First-principles data

H4MgCdO4 (C2/m), sheet, 2 layers / r2SCAN+D3(BJ) / cleavage energy Ecl: 0.63 J m-2
Cu7Zn (P2/m, #10), neutral copper vacancy defect (site 3 of 5), 32-atom cell / GGA-PBEsol / average DOS within approximately ±0.4 eV of the Fermi level: 0.309 states/eV per atom
In3Al3P2Sb4 (Cm, #8) / GGA-PBE / ρ: 4.547 g/cc / average nearest-neighbor distance ⟨dNN⟩: 2.610 angstrom / lattice parameter a: 19.05 angstrom / unit-cell edge length b: 4.372 angstrom / c-axis lattice parameter: 8.810 angstrom / conventional unit-cell parameter β: 104.0 deg
Sn2GeSi3N8 (Pm, #6), neutral nitrogen vacancy defect (site 1 of 8), 28-atom cell / GGA-PBEsol (remark: doubtful: the moment doesn't fit the electron count, so bands are partly filled on this k-mesh) / total magnetization of the cell: 0.791 μ_B / largest on-site spin moment: 0.123 μ_B
BiSbTe3 (R3m, #160), ultrathin sheet, 3 layers / DFT-LDA (remark: doubtful) / E_vac − E_CBM: 4.69 eV
MoPI (P63mc, #186), ultrathin sheet, 3 layers / PBE+D3(BJ) / average DOS within approximately ±0.2 eV of the Fermi level: 0.393 states/eV per atom
rhombohedral Bi2Se3 (R-3m) / r2SCAN+D3(BJ) / lattice parameter a: 4.143 angstrom / c-axis lattice parameter: 29.26 angstrom / ρ: 7.501 g/cc / average nearest-neighbor distance ⟨dNN⟩: 2.897 angstrom / mean layer spacing: 9.752 angstrom; vs measured: a = 4.14, c = 28.701 Å (rhombohedral, 300 K, hexagonal setting, powder XRD), density 7.704 g/cm³ (paraguanajuatite, X-ray density from synthetic cell, X-ray cell)
In4Te2SeS (Pm), sheet, 2 layers / PBE+D3(BJ) (remark: doubtful) / ionization potential: 4.99 eV
rock-salt TiN (Fm-3m, #225) / WC / average DOS within approximately ±0.2 eV of the Fermi level: 0.404 states/eV per atom / average band velocity magnitude at EF: 7.306 10⁵ m/s
SrBi2O6 (P-31m), Cl substituting for O, 1 in 18 / MACE-MPA-0+D3(BJ) (machine-learned potential) / substitution energy: 0.06 eV
Hf5CN4 (R-3m) / GGA-PBE / average DOS within approximately ±0.4 eV of the Fermi level: 0.255 states/eV per atom
Pt3NiAl6 (P3m1, #156), mercury substitutional on aluminum (site 1 of 6), 4.17% Hg / r²SCAN / average DOS within approximately ±0.4 eV of the Fermi level: 0.209 states/eV per atom
TiGaO3 (R3c, #161) / GGA-PBEsol / enthalpy of formation: -2.35 eV per atom
NbWS4 (Pmma, #51) / r2SCAN+rVV10 / calculated bandgap energy: 0.00 eV
SiSn(0001) (P-6m2, #187), 14.1 Å film, hydrogen-capped / r2SCAN+rVV10 / calculated bandgap energy: 0.43 eV
alpha-cristobalite SiO2(100), 5.0 Å film / HSE / E_vac − E_CBM: 2.29 eV; vs measured: SiO2 (amorphous): electron affinity 0.9 eV (298 K)
GaSe (P-6m2), Ge substituting for Ga (site 1 of 2), 1 in 16 / r2SCAN+D3(BJ) (remark: doubtful: the moment doesn't fit the electron count, so bands are partly filled on this k-mesh) / calculated max. energy gap near EF: 0.320 eV / calculated gap between the highest occupied and lowest unoccupied levels: 0.000 eV; vs measured: undoped GaSe (P-6m2): band gap 2.0 eV (300 K)
fcc Cu, substitutional gold impurity, 1 in 27 / r²SCAN / average DOS within approximately ±0.4 eV of the Fermi level: 0.270 states/eV per atom
clinoenstatite-type MgGeO3(001), 7.7 Å film / HSE06@PBE / calculated bandgap energy: 3.52 eV; vs measured: bulk MgGeO3 (Pbca): optical gap 5.68 eV (polycrystal, 295 K, diffuse reflectance)
InGa3Sb4 (R3m, #160), selenium substitutional on antimony (site 2 of 4), 1 in 16 / MACE-MPA-0 (machine-learned potential) / substitution energy: -0.24 eV
CuScSe2(110) (I-42d, #122), 8.0 Å film / r²SCAN / E_vac − E_CBM: 5.01 eV
CdAg(11-20) (P-6m2, #187), 6.0 Å film / GGA-PBEsol / average nearest-neighbor distance ⟨dNN⟩: 2.803 angstrom / separation of the film's two opposite outermost atomic planes: 4.529 angstrom / minimum atomic pair distance r_min: 2.794 angstrom
Hf5TiN6 (P-3m1, #164), carbon substitutional on nitrogen (site 2 of 3), 4.17% C / RPBE / average DOS within approximately ±0.4 eV of the Fermi level: 0.327 states/eV per atom
Li2NiIn (F-43m), neutral Ni-on-Li antisite (next to 4 In and 4 Li), 32-atom cell / GGA-PBE / average DOS within approximately ±0.4 eV of the Fermi level: 0.447 states/eV per atom